Calculated properties

formula	symmetry	case	theory	magnetization M [μ_B/atom]	measured
monoclinic CoPt3	C2/m, monoclinic	FM configuration	MS0	0.7	Co0.25Pt0.75 (Pm-3m): saturation moment per atom = 0.61 μB
tetragonal Mn5Fe2Ni3	P4/mmm, tetragonal	-	DFT (PBEsol)	1.9	-